{"formula": "fluorite-type SiO2", "sg": "Fm-3m", "xc": "PET-OMAD-S (machine-learned potential)", "volume [Å³/atom]": 8, "experiment": "SiO2 (P3121): volume = 12.62 Å³/atom (diffraction)"}
{"formula": "GeO3Zn2", "sg": "No. 5", "case": "same cell size and shape as CdZn2O3", "xc": "PBE", "calculated band gap [eV]": 1.6}
{"formula": "NaLiCoF4", "sg": "P4122", "xc": "PBE+U", "volume [Å³/atom]": 13}
{"formula": "AsNaZn", "sg": "No. 129", "case": "+0.75% (001) biaxial strain", "xc": "SevenNet-l3i5 (machine-learned potential)", "volume [Å³/atom]": 21}
{"formula": "RbSnF3", "sg": "Pm-3m", "xc": "PBEsol", "remark": "doubtful", "lowest optical phonon at the zone centre (negative if imaginary) [cm⁻¹]": -187.5, "mean electronic relative permittivity": 3.977, "long-wavelength refractive index (mean over directions)": 1.994}
{"formula": "Al2Cu4Pt", "sg": "No. 160", "case": "ε_[0001] = +0.8%, uniaxial", "xc": "PET-OMAD-S (machine-learned potential)", "volume [Å³/atom]": 13}
{"formula": "CsCl-type CuY", "xc": "PBE", "density of states within about 0.2 eV of the Fermi level [states/eV per atom]": 0.601, "mean Fermi velocity [10⁵ m/s]": 5.690}
{"formula": "CrGaO3", "sg": "No. 161", "xc": "PBE", "density [g/cm³]": 5.625, "mean distance to the nearest neighbour [Å]": 1.953, "lattice constant a [Å]": 5.053, "lattice constant c [Å]": 13.60, "mean distance from the Ga site to its 6 nearest neighbours [Å]": 2.036}
{"formula": "Al4N3Sb", "sg": "P3m1", "case": "at 2 GPa", "xc": "LAK", "calculated band gap [eV]": 0.0}
{"formula": "HfSi2Ta", "sg": "No. 166", "xc": "PBEsol", "density of states within about 0.2 eV of the Fermi level [states/eV per atom]": 0.546, "mean Fermi velocity [10⁵ m/s]": 4.661}
{"formula": "ThCr2Si2-type As2BaNi2", "case": "ε_[001] = +1%, uniaxial", "xc": "MACE-MPA-0 (machine-learned potential)", "volume [Å³/atom]": 20}
{"formula": "Co3RuSi4", "sg": "No. 146", "case": "ε_[1-100] = -0.5%, uniaxial", "xc": "PBEsol", "lattice constant a [Å]": 6.298, "lattice constant c [Å]": 7.808, "density [g/cm³]": 7.225, "mean distance to the nearest neighbour [Å]": 2.306, "shortest distance from Ru to its first shell of neighbours [Å]": 2.365, "longest distance from Ru to its first shell of neighbours [Å]": 2.792}
{"formula": "AlMg", "sg": "No. 227", "xc": "MACE-MPA-0 (machine-learned potential)", "energy of formation [eV/atom]": 0.0}
{"formula": "cubic Laves phase Al2Lu", "xc": "SCAN", "density of states within about 0.2 eV of the Fermi level [states/eV per atom]": 0.570}
{"formula": "MgNaP", "sg": "No. 186", "xc": "LDA", "density [g/cm³]": 1.846, "mean distance to the nearest neighbour [Å]": 2.608, "lattice constant a [Å]": 4.239, "lattice constant c [Å]": 9.047, "mean distance from the Mg site to its 3 nearest neighbours [Å]": 2.477}
{"formula": "CoNi6Pt", "sg": "No. 123", "xc": "PBE", "calculated band gap [eV]": 0.0}
{"formula": "AlCo6P4", "sg": "P-6m2", "xc": "SCAN", "remark": "doubtful: it includes the strain energy of another functional's geometry", "energy of formation [eV/atom]": -0.5}
{"formula": "Ni11Ge2Se4", "sg": "P4mm", "case": "-2.4% biaxial strain in the (001) plane", "xc": "rev-vdW-DF2", "lattice constant a [Å]": 3.515, "lattice constant c [Å]": 18.57, "density [g/cm³]": 8.006, "mean distance to the nearest neighbour [Å]": 2.380, "shortest distance from Ni to its first shell of neighbours [Å]": 2.293, "longest distance from Ni to its first shell of neighbours [Å]": 2.670}
{"formula": "AgAuCl6CsK", "sg": "No. 131", "xc": "PBEsol", "energy of formation [eV/atom]": -1.1}
{"formula": "C5Nb2Ta8", "sg": "No. 12", "xc": "PET-OMat-S (machine-learned potential)", "shear modulus (Hill average) [GPa]": 109.3, "Young's modulus (Hill average) [GPa]": 282.6}
{"formula": "Pb4SSe3", "sg": "No. 139", "xc": "PET-MAD-S 1.6 (machine-learned potential)", "volume [Å³/atom]": 29}
{"formula": "Nb2O8VW", "sg": "No. 12", "xc": "PBEsol", "remark": "not the ground state", "density of states within about 0.4 eV of the Fermi level [states/eV per atom]": 0.544, "spin polarisation near the Fermi level [%]": 11.12, "largest spin moment on one atom [μB]": 1.764}
{"formula": "Mo3O12W", "case": "two-dimensional structure, both in-plane lattice constants changed by +2%", "xc": "r2SCAN", "remark": "doubtful", "ionization energy [eV]": 9.1}
{"formula": "RuSi2", "sg": "No. 191", "xc": "PBE", "energy of formation [eV/atom]": 0.2, "experiment": "RuSi2 (phase not stated): formation enthalpy = -16 kcal/mol (298 K)"}